Calculated properties

Calculations on tetragonal Sc2 W1 (I4/mmm, No. 139) with PET-MAD-S 1.6 (machine-learned potential) yield a ΔHf of 0.33 eV per atom.
Calculations on In2Al5As4P3 (R3m) (at 2 GPa) with PBE0-1/3 yield a calculated band gap of 2.53 eV.
Calculations on tetragonal tin telluride (I41md, No. 109) with BLYP yield a D(E) averaged from about 0.2 eV below to about 0.2 eV above EF of 0.158 states/eV per atom and an average Fermi velocity of 2.892 10⁵ m/s.
Calculations on trigonal Ag1 F6 K1 Pt1 (P312, No. 149) with DFT-r2SCAN yield an elastic stiffness coefficient c33 of 19.37 GPa, an elastic stiffness coefficient c44 of 12.45 GPa, a ν (Hill average) of 0.353, a vL (polycrystal) of 2.783 km s⁻¹, a vt (polycrystal) of 1.327 km s⁻¹ and a Debye temperature from elastic constants of 171.2 K.
Calculations on cubic Al1 Ca6 O2 Sn1 (Fm-3m, No. 225) ((001) biaxial strain, ε∥ = +3%, ε⊥ = 0) with SOGGA yield a D(E) averaged from about 0.2 eV below to about 0.2 eV above EF of 0.570 states/eV per atom, an elastic strain energy of 13.31 meV/atom and a direction-averaged in-plane stress σip (positive for tension) of 3.154 GPa.
Calculations on Sc4SnGeSe2 (P2/m) with PET-OMAD-S (machine-learned potential) yield a ΔHf of -1.22 eV per atom.
With DFT-r2SCAN, we obtain for cubic P4 Pb3 (P-43m, No. 215) a ν (Hill average) of 0.255, a vL (polycrystal) of 3.127 km s⁻¹, a vt (polycrystal) of 1.793 km s⁻¹ and a Debye temperature from elastic constants of 196.2 K.
With PET-OMat-S (machine-learned potential), we obtain for rhombohedral Al1 Ba2 Co1 (R3m, No. 160) an elastic stiffness coefficient c11 of 35.72 GPa, an elastic stiffness coefficient c12 of 23.06 GPa, an elastic stiffness coefficient c13 of 0.15 GPa, an elastic stiffness coefficient c33 of 0.21 GPa and an elastic stiffness coefficient c44 of -0.29 GPa.
With PBEsol+D3(BJ), we obtain for monoclinic Ag1 F6 Rb2 Tl1 (C2/m, No. 12) ([100] axis strained uniaxially by +2%) a calculated band gap of 0.89 eV.
Calculations on cubic I6 Nb1 Rb2 (Fm-3m, No. 225) with DFT-PBEsol yield a ΔHf of -1.11 eV per atom.
With DFT-r2SCAN, we obtain for tetragonal La1 Ru2 Zr2 (I4/mmm, No. 139) (remark: doubtful) a D(E) averaged from about 0.2 eV below to about 0.2 eV above EF of 0.836 states/eV per atom.
Calculations on orthorhombic zirconia (Pbcn, No. 60) with DD-RSH-CAM yield a calculated band gap of 7.01 eV. Measurements on ZrO2 (phase not stated) find a band gap of 5.8 eV (gate oxide).
With BEEF-vdW, we obtain for monoclinic Ni3 Pt1 Sb4 Ti3 (Cm, No. 8) an average electron effective mass of 0.87 m_e.
With DFT-HSE06, we obtain for monoclinic Ag1 Pt1 Ru6 (P2/m, No. 10) a minimum optical phonon frequency ω_min at the Γ point (imaginary modes negative) of 67.35 1/cm.
With rev-vdW-DF2, we obtain for trigonal Br6 Ge1 Mn2 (P-31c, No. 163) a net magnetic moment μ of 1.11 Bohr magnetons per atom.
With DFT-HSE06, we obtain for orthorhombic Ag2 Ge1 Mg1 Se4 (Ama2, No. 40) a median optical transition energy of 5.897 eV and an energy relative to the I-4 ordering of 13.15 meV/atom.
With DFT-PBEsol, we obtain for cubic Fe3 Nb1 Te4 (P-43m, No. 215) a net magnetic moment μ of 1.11 Bohr magnetons per atom.
Calculations on tetragonal Ir1 Ru2 Ti3 (I4/mmm, No. 139) (I4/mmm configuration, 67% heteroatomic pairs) with OFR2 (remark: doubtful: it includes the strain energy of another functional's geometry) yield an energy relative to the P4/mmm ordering of -5.856 meV/atom.
With DFT-r2SCAN, we obtain for monoclinic Ag2 As1 S4 Sc1 (P2/m, No. 10) an average electron effective mass of 0.20 m_e.
Calculations on hexagonal barium disilicide (P6/mmm, No. 191) with PET-OMat-S (machine-learned potential) yield an average volume per atom of 25.4 A^3/atom. In the lab, BaSi2 (P6/mmm) shows a volume of 26.87 Å³/atom (diffraction).
Calculations on Cs3KRb2O6 (Imm2) (+1.2% biaxial strain in the (001) plane) with N12 yield a harmonic mean of the directional hole effective masses of 2.593 m_e.
Calculations on VWSe2Te2 (P-6m2) with rev-vdW-DF2 yield a mass density of 7.892 g/cc, an avg. NN distance rNN of 2.621 Å, a unit cell dimension a of 3.410 Å, a c of 13.54 Å and a mean distance d_avg of the 6 nearest atoms from the W site of 2.568 Å.
With DFT-PBEsol, we obtain for orthorhombic cadmium tellurate (Pmn21, No. 31) a bulk modulus of 46 GPa.
Calculations on CuAlS2 (R-3m) with PBEsol+U yield an average electron effective mass of 0.40 m_e. When CuAlS2 (I-42d) is measured, the electron mass is 0.12 m_e (single crystal, exciton reflectivity analysis).
Calculations on hexagonal ordered GaTe0.5Se0.5 (P63mc, No. 186) with r2SCAN+D3(BJ) (remark: without LO-TO splitting) yield a highest optical phonon frequency at Γ of 299 1/cm.
Calculations on cubic Al1 Ba2 O6 Sb1 (Fm-3m, No. 225) with MS2 (remark: doubtful: it includes the strain energy of another functional's geometry) yield a ΔHf of -2.54 eV per atom.
With PET-MAD-S 1.6 (machine-learned potential), we obtain for rhombohedral ordered Sc0.6In0.2Al0.2N (R3m, No. 160) a ΔHf of -1.56 eV per atom.
With DFT-PBEsol, we obtain for Ag3GaTe4 (I-42m) an elastic stiffness coefficient c33 of 60.69 GPa, an elastic stiffness coefficient c44 of 11.39 GPa and a ν (Hill average) of 0.429.
With PBEsol+D3, we obtain for tetragonal Au1 Ge1 In1 S4 (I-4, No. 82) a ΔHf of -0.40 eV per atom.
Calculations on orthorhombic Cu5 Mn1 (Cmmm, No. 65) with DFT-PBEsol yield a ΔHf of 0.09 eV per atom.
With DFT-PBEsol, we obtain for tetragonal ordered Mg0.5Cd0.25Hg0.25Te (I-4, No. 82) (-3% isotropic strain within the (001) plane) a calculated Eg (direct) of 1.076 eV.
With DFT-PBEsol, we obtain for tetragonal calcium peroxide (I41/amd, No. 141) a ΔHf of -1.30 eV per atom. As measured, CaO2 (CaC2 type, I4/mmm) has a formation enthalpy of -157.5 kcal/mol (298 K).